Simulation summary

| crystal | symmetry | system | method | remark | result | experiment |
|---|---|---|---|---|---|---|
| cubic perovskite strontium titanium oxide | - | [001]–[110] shear strain: +4.5% | HSE | doubtful: two programs disagree under PBEsol | reflectance at 589 nm 14.47 %; extinction coefficient at 193 nm 1.538 | - |
| triclinic C2H7N3O2 | P-1 | (010) plane strained biaxially by -1.2% | rVV10 | - | volume 7.7 Å³ per atom | unstrained C2H7N3O2 (P-1): volume 7.98 Å³/atom (293 K, diffraction) |
| monoclinic C26H12F2N2O4 | P21/c | at p = 0.5 GPa | r2SCAN+D3(BJ) | - | calculated smallest direct gap 1.696 eV | - |
| tetragonal CsRbOsO4 | I-4 | I-4 atomic arrangement with 78% mixed pairs | DFT-LDA | doubtful: it includes the strain energy of another functional's geometry | formation energy -1.64 eV per atom | - |
| orthorhombic Tl2PdF3Br | Amm2 | [001]–[100] shear strain: +2.25% | HSE | doubtful | hole mass (harmonic mean over directions) 1.349 m_e | - |
| C7H8N4Te | P21 | - | LAK | - | calculated band gap 1.89 eV | - |
| SrLa3Te4 | Cmmm | - | PET-MAD-S 1.6 (machine-learned potential) | - | lowest optical phonon at the zone centre (negative if imaginary) -78.46 cm⁻¹ | - |
| orthorhombic HfZrTi2Nb4Ge4 | Amm2 | at p = 4 GPa | r²SCAN | - | volume 17.3 Å³ per atom | - |
| orthorhombic nitrogen | C2221 | at p = 2 GPa | M06-SX | - | onset of strong absorption (10 per μm) 10.64 eV; reflectance at 589 nm 3.141 %; refractive index at 589 nm 1.431; extinction coefficient at 589 nm 0.000; refractive index at 193 nm 1.508; extinction coefficient at 193 nm 0.000 | N2 (solid) at ambient pressure: refractive index 1.22 (4 K) |
| orthorhombic Mg2LiCd3Cu2 | C222 | - | GGA-PBEsol | - | density of states within about 0.2 eV of the Fermi level 0.237 states/eV per atom | - |
| trigonal C6H10O3 | P32 | at p = 2 GPa | r2SCAN+D3(BJ) | - | lattice constant a 9.239 Å; lattice constant c 5.751 Å; density 1.525 g/cm³; mean distance to the nearest neighbour 1.126 Å; shortest distance from O to its first shell of neighbours 0.981 Å; longest distance from O to its first shell of neighbours 1.462 Å | C6H10O3 (P32) at ambient pressure: a = 9.834, c = 5.995 Å (180 K, diffraction) |
| rhombohedral V2Ru3Ir3 | R-3m | [0001]–[11-20] shear strain: +5.4% | PBEsol+SOC | - | density of states within about 0.2 eV of the Fermi level 0.783 states/eV per atom | - |
| orthorhombic LaEuAg2Cu2Ge4 | C222 | - | GGA-PBEsol | - | magnetic moment 0.68 μB per atom | - |
| monoclinic C4H6O2 | P21/c | - | rVV10 | - | hole mass (harmonic mean over directions) 4.270 m_e | - |
| cubic Ca3CoO | Pm-3m | - | r2SCAN+rVV10 | - | volume 21.3 Å³ per atom | - |
| orthorhombic InAl7N2P6 | Pmm2 | -2.4% uniaxial deformation along [010] | GGA-PBEsol | - | volume 17.8 Å³ per atom | - |
| tetragonal AsGaO2S | P4mm | - | MS1 | - | formation energy -0.98 eV per atom | - |
| rhombohedral Nb6Cu7 | R-3m | - | GGA-PBEsol | - | lowest optical phonon at the zone centre (negative if imaginary) 90.79 cm⁻¹ | - |
| tetragonal Ca4AuO5 | I4/m | - | RPA@r2SCAN | - | formation energy -2.49 eV per atom | - |
| rhombohedral silver cyanide | R3m | (11-20) plane strained biaxially by +1%, remaining dimensions unchanged | mTASK | - | electron effective mass 0.75 electron masses | - |
| tetragonal RuCo6Ni | P4/mmm | - | r²SCAN | - | bulk modulus 209 GPa | - |
| hexagonal Sc7P3 | P63mc | - | HSEsol | - | calculated band gap 0.00 eV | - |
| Zn2Hg4SSe5 | P3m1 | - | PET-MAD-S 1.6+D3(BJ) (machine-learned potential) | - | bulk modulus 54 GPa | - |
| Si5C2Sn3 | Cm | +2% uniaxial strain along [010] | r²SCAN | - | lattice constant a 13.72 Å; lattice constant b 3.378 Å; lattice constant c 9.994 Å; density 4.568 g/cm³; mean distance to the nearest neighbour 2.143 Å | - |